First-principles data

Calculations on 3C-SiC (#216) (+1% uniaxial strain along [110]) with rSCAN (remark: doubtful: the result may have an error that comes from the set-up or the analysis) yield a m_e* of 0.30 m₀. In the lab, unstrained SiC (3C, F-43m) shows an electron mass of 0.32 m_e (conductivity).

Calculations on AgCu2Al (#164) with r²SCAN yield a mean atomic volume of 13.9 Å^3/atom.

Calculations on LiZnP (#216) (-0.5% uniaxial strain along [001]) with PBEsol yield a theoretical band gap of 1.10 eV. In experiments on unstrained LiZnP (half-Heusler, F-43m), the band gap is 2.04 eV.

With PBEsol, we obtain for cubic diamond (C) (at 12 GPa) (remark: without LO-TO splitting) a highest optical phonon frequency at Γ of 1339 1/cm. As measured, C (diamond, Fd-3m) at ambient pressure has a highest zone-centre phonon of 1332 cm⁻¹ (single crystal, T2g, Raman).

With PET-OMAD-S (machine-learned potential), we obtain for MgGeP2 (#122) a bulk modulus K of 67 GPa.

With r²SCAN, we obtain for fluorite-type ScH2 (Fm-3m) a bulk modulus K of 101 GPa. As measured, it has a bulk modulus of 114 GPa.

With PBEsol, we obtain for CaSb2O6 (P-31m) (on the lattice of PbSb2O6) a theoretical minimum direct band gap of 2.897 eV.

With EAM (force field), we obtain for gamma-TiCu (P4/nmm) (-2.4% biaxial strain in the (110) plane) a mean atomic volume of 14.4 Å^3/atom. Experiment gives unstrained TiCu (P4/nmm) a volume of 14.22 Å³/atom (diffraction).

Calculations on rock-salt CaO (at 16 GPa) with PBEsol yield a mean atomic volume of 12.2 Å^3/atom. Experimentally, CaO (Fm-3m) at ambient pressure has a volume of 13.91 Å³/atom (diffraction).

With HSE06@PBE, we obtain for NaCl-type SrTe (+2.4% biaxial strain in the (111) plane) a theoretical minimum direct band gap of 3.159 eV. When unstrained SrTe (Fm-3m) is measured, the smallest direct gap is 3.6 eV (optical spectroscopy).

With PBEsol, we obtain for zinc-blende CdSe an isotropic shear modulus μ (Hill approximation) of 15.35 GPa, a Young's modulus (Voigt–Reuss–Hill average) of 41.87 GPa, a stiffness matrix element C11 of 62.79 GPa, a stiffness matrix element C12 of 45.31 GPa and a stiffness matrix element C44 of 22.38 GPa. When CdSe (F-43m) is measured, the Young's modulus is 53 GPa (film, on GaSb (211)B substrate, nanoindentation). When CdSe (P63mc) is measured, the shear modulus is 15 GPa (polycrystal, 298 K).

With PET-OMAD-S+D3(BJ) (machine-learned potential), we obtain for Ga2SeS (R3m) a mean atomic volume of 21.4 Å^3/atom.

Calculations on B2 LiMg (#221) with PBEsol yield a mass per unit volume of 1.306 g/cm^3, a nearest-neighbor distance averaged over all atoms of 2.955 Å, a lattice constant a of 3.412 Å and a mean distance between the magnesium site and the 8 closest atoms of 2.955 Å.

With PBEsol, we obtain for LiCu2Si (#225) a stiffness matrix element C44 of 106.1 GPa, a Poisson's ratio (Hill) of 0.277, a v_L (polycrystal) of 5.851 km s⁻¹, a polycrystalline transverse sound velocity of 3.249 km s⁻¹ and a Debye temperature (elastic) of 477.4 K.

With PBEsol, we obtain for NbMo2 (#139) a bulk resistivity at room temperature of 4.8 micro-ohm cm.

With r²SCAN, we obtain for SiO2 (#9) (at 9 GPa) a longest center-to-vertex distance in the O coordination polyhedron of 1.621 Å and a volume strain ε_V of -21.22 %.